Calculated properties

Crystal	Space group	System	Functional	E_vac − E_CBM [eV]	experiment
lithium chloride LiCl	P4_2/mnm	(101)-oriented surface, 10.1 Å film	r²SCAN+D4	1.3	-
BiSeI	P21/m	sheet, 3 layers	TASK	4.0	BiSeI (Pnma): electron affinity 4.1 eV (film, UPS ionisation energy minus the measured optical gap)
Al2BP3	-	film, in (100) orientation,, about 7 Å thick (on the ordered crystal's own axes), with As for the outermost P	LDA	4.7	-
scandium tantalum oxide ScTaO4	Pmn2_1	(100)-oriented surface, 5.9 Å film	rMS-RPBEl	2.3	-